[SCAN+rVV10] carbon diselenide (CSe2) in #205: calculated smallest valence-to-conduction band gap at the same k-point = 2.674 eV
[DFT-HSE06] K2Au2SeS5 in #5: calculated smallest valence-to-conduction band gap at the same k-point = 2.882 eV
[GW (G0W0 from HSE06)] AuAl3In2Se8 in #81: calculated smallest valence-to-conduction band gap at the same k-point = 1.957 eV, median energy of optical transitions = 6.431 eV
[DFT-r2SCAN] kesterite Cu2ZnSnSe4 in I-4, +1.5% shear strain between [100] and [001] (remark: doubtful: the gap is so narrow that the bands may be crossed or inverted): calculated smallest valence-to-conduction band gap at the same k-point = 0.072 eV; vs measured: unstrained Cu2ZnSnSe4 (tetragonal (kesterite or stannite), I-4): band gap = 0.95 eV (300 K, spectroscopic ellipsometry)
[evGW0@PBEsol] YSeH in P-6m2: calculated smallest valence-to-conduction band gap at the same k-point = 3.226 eV, median energy of optical transitions = 6.473 eV
[DFT (LDA)] YDS (Y2Si2O7) in #227, +1% [110] uniaxial strain: calculated smallest valence-to-conduction band gap at the same k-point = 4.904 eV
[DFT-HSE06] Rb2SnH5F in #107, +1.5% [100] uniaxial strain: calculated smallest valence-to-conduction band gap at the same k-point = 3.227 eV, median energy of optical transitions = 8.934 eV, strain energy = 0.176 meV/atom, stress along the uniaxial loading direction (positive for tension) = 0.263 GPa
[sX-LDA] BaSrHgSi in #216 (remark: doubtful: the gap is so narrow that the bands may be crossed or inverted): calculated smallest valence-to-conduction band gap at the same k-point = 0.508 eV
[HSE06+D3(BJ)] C6H22Br4N2Sn in #2: calculated smallest valence-to-conduction band gap at the same k-point = 5.168 eV
[HSE06+D3] rhombohedral bismuth triselenide, +0.5% [11-20] uniaxial strain: calculated smallest valence-to-conduction band gap at the same k-point = 0.905 eV, strain energy = 0.158 meV/atom, stress along the uniaxial loading direction (positive for tension) = 0.330 GPa; vs measured: unstrained Bi2Se3 (tetradymite, R-3m): band gap = 0.27 eV (298 K)
[HSE06+D3] Hf2Sn3S2Se8 in #156: calculated smallest valence-to-conduction band gap at the same k-point = 1.671 eV
[DFT-HSE06] Mg2Zn5S4Se3 in #160: calculated smallest valence-to-conduction band gap at the same k-point = 2.783 eV